Calculated properties

With rev-vdW-DF2, we obtain for Au substituting for Ti in 1T-TiTe2 [P-3m1] (1 in 9) a ΔE_sub of 2.77 eV.

With r2SCAN meta-GGA, we obtain for Co substituting for Al (11-fold site) in IrAl3 [P63/mmc] (4.17% Co) a density of states within about 0.4 eV of the Fermi energy of 0.202 states/eV per atom.

With r2SCAN meta-GGA, we obtain for the (101) surface of YB2C2 [I4/mcm] (12.7 Å film) a density of states within about 0.2 eV of the Fermi energy of 0.146 states/eV per atom.

With HSE06 hybrid DFT, we obtain for a sheet of V3CrSe8 [R-3m] (1 layer) a calculated band-gap energy of 0.00 eV.

In the lab, Ti3Sb (Pm-3n) shows a volume of 17.76 Å³/atom (diffraction). With GGA-PBEsol, we obtain for Ti3Sb [Pm-3m, no. 221] an atomic volume of 17.2 Å³ per atom.

Calculations on the (010) surface of Au3Cu2In [Cmmm] (19.4 Å film) with WC yield a density of states within about 0.2 eV of the Fermi energy of 0.310 states/eV per atom.

Calculations on WIrRhAl [I4/mmm, no. 139] with PBEsol+DMFT yield a calculated band-gap energy of 0.00 eV.

With GGA-PBEsol, we obtain for BeZnSi2As4 [I-4, no. 82] (remark: doubtful) an ε(0) of 13.2.

With SOGGA, we obtain for a neutral Al-on-Cu antisite (next to 4 Al and 8 Pt) in RuPt4Cu2Al [P4/mmm] (32-atom cell) a density of states within about 0.4 eV of the Fermi energy of 0.951 states/eV per atom.

With r2SCAN meta-GGA, we obtain for Cl on the N site in WC-type tantalum nitride (substitution level 1/18) a cell parameter a of 2.959 angstrom, a length of lattice vector c of 2.907 angstrom, an average nearest-neighbor distance at the 6-coordinate dopant site of 2.345 angstrom and a relative change in mean atomic volume of 2.332 %.

Calculations on MgSnFeF6(100) surface [C2, no. 5] (5.3 Å thin film) with HSE06 hybrid DFT yield a calculated band-gap energy of 4.03 eV.

Calculations on MnFe3CoNi(110) surface [P4mm, no. 99] (5.2 Å thin film) with r2SCAN meta-GGA yield a magnetic moment of 2.53 Bohr magnetons per atom.

With r2SCAN meta-GGA, we obtain for Sr2Ti2AsSbOF2(100) surface [I4mm, no. 107] (6.1 Å thin film) a density of states within about 0.2 eV of the Fermi energy of 0.421 states/eV per atom.

Calculations on Y3Ru2Ni [P4/mmm, no. 123] with HISS yield a density of states within about 0.4 eV of the Fermi energy of 0.354 states/eV per atom.

With GAM, we obtain for As substituting for Sn (next to 2 Si and 2 Sn) in Sn2GeSi11 [P1] (1 in 4) a density of states within about 0.4 eV of the Fermi energy of 0.197 states/eV per atom.

Calculations on RhSn4(100) surface [P4/nbm, no. 125] (12.6 Å thin film) with r2SCAN+SOC (remark: doubtful: it includes the strain energy of another functional's geometry) yield a surface energy per unit area of 0.90 J m-2.